DFT results

Q: What does DFT (PBE) give for epsilon-Ti2N (P42/mnm)?
A: The density of states within about 0.2 eV of the Fermi level is 0.486 states/eV per atom.

Task: estimate the DFT (PBEsol) result for ZrWTi2C4 (I-4m2).
Answer: density of states within about 0.2 eV of the Fermi level 0.316 states/eV per atom, shear modulus (Hill average) 205.5 GPa, Young's modulus (Hill average) 498.8 GPa, elastic constant C11 622.6 GPa, elastic constant C12 120.9 GPa and elastic constant C13 123.8 GPa

Task: estimate the revTPSS result for PtRuAgAl (#216).
Answer: density of states within about 0.2 eV of the Fermi level 0.907 states/eV per atom and mean Fermi velocity 3.478 10⁵ m/s

Task: estimate the r2SCAN meta-GGA result for LiMg (#187) (cell parameters taken from LiPt).
Answer: density of states within about 0.2 eV of the Fermi level 0.393 states/eV per atom and mean Fermi velocity 7.949 10⁵ m/s

Task: estimate the DFT (PBEsol) result for SrAl4 (#139).
Answer: density of states within about 0.2 eV of the Fermi level 0.256 states/eV per atom, Drude plasma energy (mean over directions) 4.389 eV, Drude plasma energy (in the basal plane) 5.045 eV, resistivity times mean free path, ρλ (mean over directions) 20.39 10⁻¹⁶ Ω m² and resistivity times mean free path, ρλ (in the basal plane) 15.99 10⁻¹⁶ Ω m²

Task: estimate the optB88-vdW result for TiTaW2 (#99).
Answer: density of states within about 0.2 eV of the Fermi level 1.163 states/eV per atom and mean Fermi velocity 4.312 10⁵ m/s

Q: What does r2SCAN meta-GGA give for PdTe2 (P-3m1) (+1.6% biaxial strain in the (0001) plane)?
A: The density of states within about 0.2 eV of the Fermi level is 0.454 states/eV per atom, the mean Fermi velocity is 6.690 10⁵ m/s, the Drude plasma energy (mean over directions) is 5.265 eV, the Drude plasma energy (in the basal plane) is 5.451 eV, the Drude plasma energy (along c) is 4.873 eV and the resistivity times mean free path, ρλ (mean over directions) is 14.47 10⁻¹⁶ Ω m².
In the lab, PdTe2 (P-3m1) shows a plasma energy of 4.5 eV (roughly, in the basal plane, at a low temperature, from the optical conductivity's spectral weight, on a single crystal). In the lab, unstrained PdTe2 (P-3m1) shows a plasma energy of 4.5 eV (in the basal plane, 10 K, infrared reflectivity).

Q: What does DFT (PBE) give for D022 TiAl3 (I4/mmm)?
A: The density of states within about 0.2 eV of the Fermi level is 0.437 states/eV per atom and the mean Fermi velocity is 4.602 10⁵ m/s.

Q: What does r2SCAN meta-GGA give for NbSiC (#129)?
A: The density of states within about 0.2 eV of the Fermi level is 0.443 states/eV per atom, the Drude plasma energy (mean over directions) is 8.347 eV, the Drude plasma energy (in the basal plane) is 6.976 eV, the Drude plasma energy (along c) is 10.57 eV, the resistivity times mean free path, ρλ (mean over directions) is 6.151 10⁻¹⁶ Ω m² and the resistivity times mean free path, ρλ (in the basal plane) is 8.558 10⁻¹⁶ Ω m².

Task: estimate the PW91 result for TiMoGe (#156).
Answer: density of states within about 0.2 eV of the Fermi level 0.680 states/eV per atom and mean Fermi velocity 2.802 10⁵ m/s

Task: estimate the r2SCAN meta-GGA result for TiTaAl2 (#123).
Answer: density of states within about 0.2 eV of the Fermi level 0.598 states/eV per atom

Q: What does optB86b-vdW give for Nb (Im-3m) (+0.75% biaxial strain in the (001) plane)?
A: The density of states within about 0.2 eV of the Fermi level is 1.514 states/eV per atom, the mean Fermi velocity is 5.594 10⁵ m/s, the Drude plasma energy (mean over directions) is 9.328 eV, the Drude plasma energy (in the basal plane) is 9.275 eV, the Drude plasma energy (along c) is 9.432 eV and the resistivity times mean free path, ρλ (mean over directions) is 3.849 10⁻¹⁶ Ω m².
Measurements on unstrained Nb (Im-3m) find a plasma energy of 7.91 eV (from infrared Drude fit, optical) and a product of resistivity and mean free path of 3.72 10⁻¹⁶ Ω m² (the material constant of Mayadas et al.).